At the PBE level, a $\mathrm{Mo_{Cr}}^{0}$ center in CrMoCN (space group #25) (32-atom supercell, referenced to the pure elements) shows a formation enthalpy of 0.0 eV. According to optB86b-vdW, the (001) facet of WMo$_2$Si$_6$ (space group #21) (19.7 Å thick layer) has a work function of 4.4 eV. According to PBE+D3(BJ), an isolated sheet of BiSbTe$_3$ (space group #160) (3 layers thick) (remark: doubtful) has an EA of 4.3 eV. At the r²SCAN+D3(BJ) level, TaMoSe$_2$Te$_2$ (space group #156) shows a DOS within ~0.4 eV of E$_F$ of 0.391 states/eV per atom. According to PBE+D4, Ga3AlAs3Sb (space group P3m1) has a computed energy gap of 0.0 eV. At the rev-vdW-DF2 level, a $\mathrm{V_{Te}}^{0}$ center (site 3 of 8) in NbW$_3$Te$_8$ (space group #6) (24-atom supercell) shows a DOS within ~0.4 eV of E$_F$ of 0.419 states/eV per atom. According to PBE, MnPd$_4$Zn (space group #11) (remark: not the ground state) has an enthalpy of formation of -0.3 eV atom⁻¹. At the PBEsol level, Ba2SbVO6 (space group Fm-3m) shows a volume per atom of 13 Å³ per atom. At the PBEsol level, GaAlAs$_2$ (space group #8) shows a volume per atom of 23 Å³ per atom. At the LDA level, Sc$_3$CoC$_4$ (space group #71) shows a volume per atom of 11 Å³ per atom. Experiment gives Sc3CoC4 (Immm) a volume of 11.11 Å³/atom (293 K, diffraction). At the PBE level, the (001) facet of TaNb$_4$N$_5$ (space group #87) (8.7 Å thick layer) (remark: doubtful: it includes the strain energy of another functional's geometry) shows a surface formation energy of 1.1 J/m2. According to LDA, an isolated sheet of TaNbS$_2$Se$_2$ (space group #12) (layer count 1) has a work function of 5.2 eV. At the PBE+D3(BJ) level, an isolated sheet of 4Hb-TaSe$_2$ (2 layers thick) shows a cleavage energy of 0.6 J/m2. According to r2SCAN, the (001) facet of ZrTiSi$_4$ (space group #13) (4.3 Å thick layer) has a work function of 3.6 eV. According to PBEsol, a $\mathrm{Al_{Se}}$ center in K$_2$CdSe$_2$O$_6$ (space group #166) (substitution level 1/8) has a total spin magnetic moment of the cell of 1 Bohr magnetons and a highest spin magnetic moment among all atomic sites of 0.155 Bohr magnetons. According to PBE+D3(BJ), a sheet of Sn2Ge2Se5S3 (remark: doubtful) has an IP of 6.0 eV. According to r2SCAN, the (110) facet of NaI (space group #225) (11.3 Å thick layer) has an IP of 5.8 eV. In experiments on NaI (Fm-3m), the ionisation energy is 7.3 eV (photoemission threshold). At the SevenNet-l3i5 (machine-learned potential) level, the (010) facet of Ag$_2$CuAl$_2$ (space group #71) (5.9 Å thick layer) shows a surface formation energy of 1.1 J/m2. At the rev-vdW-DF2 level, an isolated sheet of PbO-type FeTe (3 layers thick) shows a mean nearest-neighbor separation of 2.560 Å, a height difference Δz between the highest and lowest atoms of 16.76 Å and an average interlayer distance d of 6.540 Å. At the r²SCAN+D4 level, the (10$\bar{1}$0) facet of greenockite (CdS) (7.1 Å thick layer) shows an IP of 6.2 eV. When CdS (P63mc) is measured, the ionisation energy is 7.21 eV. At the PET-OMat-S (machine-learned potential) level, a $\mathrm{Li_{i}}^{0}$ center in In$_2$GaAlO$_6$ (space group #146) (40-atom supercell, referenced to the pure elements) shows a formation enthalpy of 0.1 eV. At the HSE06@PBE level, the (010) facet of Ge$_2$STe (space group #8) (4.0 Å thick layer) shows an EA of 3.7 eV. According to r²SCAN+D4, the (010) facet of CdBiO$_2$Br (space group #11) (8.4 Å thick layer) has an IP of 6.6 eV. At the PBEsol level, the (101) facet of BaIr$_2$P$_2$ (space group #139) (11.3 Å thick layer) shows a surface formation energy of 1.1 J/m2. According to PBEsol, a $\mathrm{V_{N}}^{0}$ center (next to 2 Ge and 1 Si) in Ge$_3$Si$_3$N$_8$ (space group #174) (28-atom supercell) has an average outward movement of the atoms coordinating the defect site of -0.068 Å and a largest displacement of a host atom of 0.145 Å. At the r2SCAN level, a $\mathrm{V_{C}}^{0}$ center (next to 4 Hf and 2 Ta) in HfTaC$_2$ (space group #123) (32-atom supercell, referenced to the pure elements) shows a formation enthalpy of 1.7 eV. At the PBE level, Cd$_3$HgZnTe$_5$ (space group #160) shows an arithmetic mean of the Voigt and Reuss shear moduli of 14.24 GPa, a VRH-averaged elastic modulus E of 37.76 GPa, a C$_{11}$ of 57.63 GPa, a C$_{12}$ of 26.04 GPa and a C$_{13}$ of 23.35 GPa. At the MACE-MPA-0 (machine-learned potential) level, CaZrS3 (space group Pnma) shows a volume per atom of 22 Å³ per atom. At the PBE level, a $\mathrm{V_{O}}^{0}$ center (next to 4 Zn) in CdZn$_2$O$_3$ (space group #156) (24-atom supercell, referenced to the pure elements) shows a formation enthalpy of 3.8 eV. At the PBEsol level, the (001) facet of gamma-TiCu (space group #129) (11.8 Å thick layer) shows a surface formation energy of 3.0 J/m2. At the r2SCAN level, a $\mathrm{Si_{C}}$ center in diamond (C) (substitution level 1/32) shows a computed largest spacing between adjacent energy levels near the Fermi level of 3.950 eV and a computed HOMO-LUMO gap of 3.950 eV. In experiments on undoped C (diamond, Fd-3m), the band gap is 5.4 eV (0 K). At the PET-OMAD-S (machine-learned potential) level, MoW$_2$O$_9$ (space group #164) shows an arithmetic mean of the Voigt and Reuss shear moduli of 120.7 GPa, a VRH-averaged elastic modulus E of 307.6 GPa, a maximum zone-centre phonon frequency ω$_{max}$ of the modelled cell of 1010 cm⁻¹, a Poisson's ratio from the Hill-averaged bulk and shear moduli of 0.274, a polycrystalline P-wave velocity of 7.960 km s⁻¹ and a v$_t$ (polycrystal) of 4.440 km s⁻¹.